Computed values

triclinic Na3Li5Fe4O12 [No. 1]; r²SCAN+U; V/N 9.5 Å^3/atom
HfMo2 [P63/mmc]; r2SCAN; V/N 18.0 Å^3/atom [measured: HfMo2 (Fd-3m): volume 18.13 Å³/atom (diffraction)]
Sr2TlIn [Fm-3m], no spin; r2SCAN; V/N 33.6 Å^3/atom
cubic MgRhB [No. 216]; r2SCAN; V/N 13.9 Å^3/atom
AgZnF4 [P21/c]; r²SCAN+rVV10; V/N 12.7 Å^3/atom
hexagonal ordered Sr0.5Ca0.5S [No. 186]; r²SCAN+rVV10; V/N 25.1 Å^3/atom
Li3Ni2RuO6 [C2/m]; r²SCAN+U; V/N 9.1 Å^3/atom
trigonal Fe4Mo2O13 [No. 149]; r2SCAN; V/N 13.0 Å^3/atom
tetragonal Pt2ThO4 [No. 88]; r²SCAN+rVV10; V/N 12.9 Å^3/atom
MnZnGe [P4/nmm]; r2SCAN; V/N 15.8 Å^3/atom
Ca2Hf3Ta2O13 [P-1]; r2SCAN; V/N 12.7 Å^3/atom
As2O3 [P1]; r²SCAN+D4; V/N 16.7 Å^3/atom [measured: As2O3 (P21/c): volume 15.30 Å³/atom (diffraction)]
monoclinic CuTeSeBr [No. 14]; r²SCAN+rVV10; V/N 26.6 Å^3/atom
orthorhombic HfSn2O6 [No. 58]; r2SCAN; V/N 12.3 Å^3/atom
rhombohedral Pb6Mn6O19 [No. 166]; r²SCAN+U; V/N 12.9 Å^3/atom
tetragonal K2MoTe4 [No. 121]; PBE; V/N 43.4 Å^3/atom
hexagonal ScPt2Al [No. 194]; PBEsol; V/N 16.7 Å^3/atom
orthorhombic LiCoAlH5 [No. 44], without spin polarization; r2SCAN; V/N 6.8 Å^3/atom
B-type Nd2O3 [No. 12]; r2SCAN; V/N 15.8 Å^3/atom [measured: Nd2O3 (P321): volume 15.35 Å³/atom (diffraction)]
monoclinic CuHgO2 [No. 12]; r²SCAN+rVV10; V/N 13.4 Å^3/atom
monoclinic Ba2NiCoO5 [No. 5]; r2SCAN; V/N 15.0 Å^3/atom
orthorhombic NaLiTa2S4 [No. 58]; r2SCAN; V/N 16.8 Å^3/atom
hexagonal Cs3Sb [No. 176]; PBE; V/N 67.0 Å^3/atom
hexagonal NaYS2 [No. 186]; HSE06; V/N 22.9 Å^3/atom [measured: NaYS2 (R-3m): volume 22.49 Å³/atom (302 K, diffraction)]
LiFeAlH6 [F-43m]; r2SCAN; V/N 6.1 Å^3/atom
Cs2VF6 [Cmcm]; r2SCAN; V/N 18.3 Å^3/atom
tetragonal Cs2CdRuTe4 [No. 121]; r²SCAN+rVV10; V/N 37.5 Å^3/atom
hexagonal BaSrIn2Sn2 [No. 194]; r2SCAN; V/N 33.5 Å^3/atom
orthorhombic LiCoGe2 [No. 63]; r2SCAN; V/N 14.2 Å^3/atom
monoclinic ScAlO3 [No. 15]; PBE; V/N 11.5 Å^3/atom [measured: ScAlO3 (Pnma): volume 9.30 Å³/atom (293 K, diffraction)]
KVBr3 [Imma]; r²SCAN+U+rVV10; V/N 28.2 Å^3/atom
trigonal Ca5MgPb3 [No. 156]; r2SCAN; V/N 34.7 Å^3/atom